DFT results

formula; space group; system; theory; remark; result; experimental value
NbPb2ScO6; Amm2; N_{O} center (next to 1 Nb, 1 Pb and 1 Sc), 16.7% N; GGA-PBE; -; "lattice constant a 8.320 Å; lattice constant b 5.824 Å; lattice constant c 6.000 Å; mean distance from the doped site to its 3 nearest neighbours 2.222 Å; change in volume per atom 1.066 %"; -
Heusler AlMn2V; -; Ga_{Al} center, 25% Ga; GGA-PBEsol; doubtful; "lattice constant a 5.738 Å; mean distance from the doped site to its 8 nearest neighbours 2.490 Å; change in volume per atom -0.090 %"; -
ZrPtSi2; Pmn21; -; DFT-LDA; -; "lattice constant a 4.050 Å; lattice constant b 5.725 Å; lattice constant c 5.272 Å; density 9.305 g/cm³; mean distance to the nearest neighbour 2.562 Å; shortest distance between two atoms 2.498 Å"; -
NbLi3S4; P-43m; -; r²SCAN; -; lattice constant a 6.054 Å; -
SnHfS4; P3m1; Se_{S} center (site 2 of 4), 1 in 16; PBE+D3(BJ); -; "lattice constant a 3.644 Å; lattice constant c 11.72 Å; mean distance from the doped site to its 3 nearest neighbours 2.680 Å; change in volume per atom 1.011 %"; -
ordered YSc0.5Ga0.5N2; R3m; Cd_{Ga} center, 1 in 4; GGA-PBEsol; -; "lattice constant a 3.316 Å; lattice constant c 31.49 Å; mean distance from the doped site to its 6 nearest neighbours 2.347 Å; change in volume per atom 1.921 %"; -
In5GaS6; -; Ge substituting for In (site 2 of 3) in a sheet, 1 in 15; GGA-PBEsol; -; "lattice constant a 6.585 Å; height between the outermost atoms 5.077 Å; mean distance from the doped site to its 4 nearest neighbours 2.460 Å; change in area per atom 0.195 %"; -
Al2B3P5; Cm; Hg_{B} center (site 3 of 3), 1 in 9; GGA-PBEsol; -; "lattice constant a 11.87 Å; lattice constant b 3.450 Å; lattice constant c 8.633 Å; mean distance from the doped site to its 4 nearest neighbours 2.434 Å; change in volume per atom 4.636 %"; -
ordered Cd0.5Zn0.5Te; P3m1; Cu_{Zn} center (site 3 of 3), 1 in 9; r²SCAN; -; "lattice constant a 4.453 Å; lattice constant c 22.07 Å; mean distance from the doped site to its 4 nearest neighbours 2.618 Å; change in volume per atom -0.844 %"; -
ordered Ta0.75Nb0.25S2; C2/m; P_{S} center (site 3 of 4), 6.25% P; PBE+D3(BJ); -; "lattice constant a 23.79 Å; lattice constant b 3.335 Å; lattice constant c 5.777 Å; mean distance from the doped site to its 3 nearest neighbours 2.461 Å; change in volume per atom 0.101 %"; -
rhombohedral sodium niobate; R3c; Hf_{Nb} center, 1 in 6; GGA-PBE; -; "lattice constant a 5.570 Å; lattice constant c 13.95 Å; mean distance from the doped site to its 3 nearest neighbours 2.033 Å; change in volume per atom 1.613 %"; -
CoPt2Cu; Pmmm; Pd substituting for Pt, 6.25% Pd; GGA-PBEsol; -; "lattice constant a 2.705 Å; lattice constant b 3.582 Å; lattice constant c 5.411 Å; mean distance from the doped site to its 12 nearest neighbours 2.649 Å; change in volume per atom -0.121 %"; -
molybdenum disulfide; -; Br_{S} center in a sheet, 1 in 24; r²SCAN; -; "lattice constant a 3.203 Å; height between the outermost atoms 3.394 Å; mean distance from the doped site to its 3 nearest neighbours 2.633 Å; change in area per atom 1.213 %"; -
spinel cadmium gallate; Fd-3m; Pb_{Ga} center, 1 in 8; GGA-PBE; -; "lattice constant a 8.884 Å; mean distance from the doped site to its 6 nearest neighbours 2.309 Å; change in volume per atom 4.494 %"; -
ordered Ta0.5Nb0.5P; Pmm2; Hf_{Ta} center (site 3 of 4), 25% Hf; GGA-PBE; -; "lattice constant a 3.347 Å; lattice constant b 3.360 Å; lattice constant c 23.08 Å; mean distance from the doped site to its 6 nearest neighbours 2.614 Å; change in volume per atom 1.713 %"; -
WTa2ZrC4; Cmmm; Mo_{W} center, 1 in 4; GGA-PBE; -; "lattice constant a 6.357 Å; lattice constant b 9.000 Å; lattice constant c 3.185 Å; mean distance from the doped site to its 6 nearest neighbours 2.221 Å; change in volume per atom -0.010 %"; -
GaAl5As2P4; Cm; -; GGA-PBE; -; "lattice constant a 13.35 Å; lattice constant b 3.645 Å; lattice constant c 8.761 Å"; -
MoTaS2Se2; P-6m2; As substituting for S, 1 in 8; PBE+D3(BJ); -; "lattice constant a 3.295 Å; lattice constant c 12.28 Å; mean distance from the doped site to its 3 nearest neighbours 2.600 Å; change in volume per atom 0.108 %"; -
CuAu-I-type GaAs0.5Sb0.5; -; -; r²SCAN; -; "lattice constant a 4.174 Å; lattice constant c 5.903 Å"; -
Ba3N; P-31m; -; r²SCAN; -; "lattice constant a 7.758 Å; lattice constant c 7.029 Å"; -
6H-PbI2; P3m1; -; r2SCAN+rVV10; -; "lattice constant a 4.560 Å; lattice constant c 21.19 Å"; a = 4.557 Å (10-layer polytype, X-ray diffraction)
CdCl2-type NiCl2; R-3m; under -2% of biaxial strain in the (0001) plane; rev-vdW-DF2; -; "lattice constant a 3.380 Å; lattice constant c 17.20 Å"; unstrained NiCl2 (R-3m): a = 3.478, c = 17.41 Å
ScIn2GaO6; R3; -; GGA-PBE; -; "lattice constant a 5.391 Å; lattice constant c 14.37 Å"; -
ordered Ga0.5Al0.5N; P1; -; r²SCAN; -; "lattice constant a 3.146 Å; lattice constant b 5.095 Å; lattice constant c 8.314 Å"; -
NiPtSi2; Pmn2_1; -; GGA-PBE; -; "lattice constant a 3.520 Å; lattice constant b 5.398 Å; lattice constant c 5.832 Å; density 9.288 g/cm³; mean distance to the nearest neighbour 2.365 Å; shortest distance between two atoms 2.360 Å"; -
Ga3PAs2; Imm2; -; GGA-PBEsol; -; "lattice constant a 3.949 Å; lattice constant b 11.85 Å; lattice constant c 5.582 Å"; -
ordered HfGe0.5Si0.5O4; I-4; Zr_{Hf} center (site 2 of 2), 1 in 4; GGA-PBEsol; -; "lattice constant a 4.786 Å; lattice constant c 10.43 Å; mean distance from the doped site to its 8 nearest neighbours 2.191 Å; change in volume per atom 0.527 %"; -
In2Sc2YN5; R-3m; -; GGA-PBEsol; -; "lattice constant a 3.297 Å; lattice constant c 39.34 Å"; -
Mg3Se2S; Cmc2_1; -; GGA-PBEsol; -; "lattice constant a 12.47 Å; lattice constant b 7.192 Å; lattice constant c 6.653 Å; density 2.926 g/cm³; mean distance to the nearest neighbour 2.488 Å; shortest distance between two atoms 2.449 Å"; -
NbTiHfN3; C2; -; r²SCAN; -; "lattice constant a 5.364 Å; lattice constant b 9.419 Å; lattice constant c 3.106 Å; density 9.372 g/cm³; mean distance to the nearest neighbour 2.166 Å; mean distance from Hf to its 6 nearest neighbours 2.189 Å"; -
ordered Ge1.5Si1.5N4; Cc; In_{Ge} center (site 3 of 3), 1 in 6; GGA-PBE; -; "lattice constant a 8.169 Å; lattice constant b 14.27 Å; lattice constant c 5.827 Å; mean distance from the doped site to its 4 nearest neighbours 2.068 Å; change in volume per atom 3.495 %"; -
CuLi2Sb; F-43m; -; GGA-PBEsol; -; lattice constant a 6.254 Å; -